Calculated properties

Crystal, Symmetry, System, experimental value, Theory, Remark, Result
GdNiSb, F-43m, -, -, DFT (PBEsol), -, bulk modulus 97 GPa
L10 PtPd, -, -, -, revTPSS, -, density of states within about 0.2 eV of the Fermi level 1.751 states/eV per atom
WZ gallium monoarsenide, -, -, "GaAs (F-43m): Young's modulus 119 GPa (single crystal), Knoop hardness 750 kgf/mm² (300 K), longitudinal speed of sound 5150 m/s; GaAs (phase not stated): shear modulus 46.6 GPa (isotropic average); GaAs (sphalerite, F-43m): Poisson's ratio 0.29", GFN1-xTB (tight binding), -, shear modulus (Hill average) 29.79 GPa; Young's modulus (Hill average) 75.82 GPa; energy relative to the zinc blende structure 4.24 meV/atom; Poisson's ratio (Hill average) 0.273; Vickers hardness (empirical estimate) 4.498 GPa; longitudinal speed of sound in a polycrystal 4.372 km/s
GeBi2Te4, -, "free-standing 2D crystal, uniaxially strained by -1% along a shortest lattice vector", -, DFT (PBE), doubtful, electron affinity 4.26 eV
antiperovskite Co3SnC, -, "(001) biaxial strain, ε = -1.2%", -, DFT (PBEsol), -, density of states within about 0.2 eV of the Fermi level 0.826 states/eV per atom; spin polarisation near the Fermi level -9.48 %; largest spin moment on one atom 0.561 μB
Ba3HfSn2O9, P4/mmm, -2% biaxial strain in the (001) plane, -, optB88-vdW, -, volume 14.4 Å³ per atom
Cs4HgCdTe2, R-3m, "+2% (0001) biaxial strain, out-of-plane dimension fixed", -, HSE06@PBE, -, calculated smallest direct gap 2.369 eV
germanium-III, -, +2.4% [110] uniaxial strain, unstrained Ge (P43212): volume 20.45 Å³/atom (diffraction), DFT (PBEsol), -, volume 20.9 Å³ per atom
Fe3GeS4O, P-6m2, with the lattice vectors of V3GeS4O, -, SCAN, -, calculated band gap 0.00 eV
TiVS4, -, "free-standing 2D crystal, with the lattice vectors of HfVS4", -, DFT (PBEsol), -, net magnetic moment 0.17 μB per atom
wurtzite zinc monoselenide, P6_3mc, -, "a = 4, c = 6.54 Å (wurtzite, 300 K), density 5.26 g/cm³ (wurtzite, 300 K)", DFT (PBE), -, lattice constant a 4.050 Å; lattice constant c 6.652 Å; density 5.073 g/cm³; mean distance to the nearest neighbour 2.483 Å; shortest distance from Zn to its first shell of neighbours 2.483 Å; longest distance from Zn to its first shell of neighbours 2.489 Å
InTe (indium(II) telluride), -, "free-standing 2D crystal, with the lattice vectors of InSe", -, HSE06@PBE, -, electron affinity 3.38 eV
PbPTe3, P2_1/c, -, -, r2SCANh, -, calculated band gap 1.14 eV
In4Ga3AlN8, Pm, -, -, GFN1-xTB (tight binding), without LO-TO splitting, highest zone-center phonon frequency 500 cm⁻¹
MoSSe, -, "free-standing 2D crystal, in-plane uniaxial ε = +0.8%, ⊥ shortest lattice translation", -, GFN1-xTB (tight binding), -, "hole mass (harmonic mean over directions) 1.410 m_e; energy relative to the unstrained cell 0.478 meV/atom; uniaxial stress, positive in tension 0.591 N/m"
IrPdNi2Si2Ge2, Pm, -, -, DFT-LDA, -, calculated band gap 0.00 eV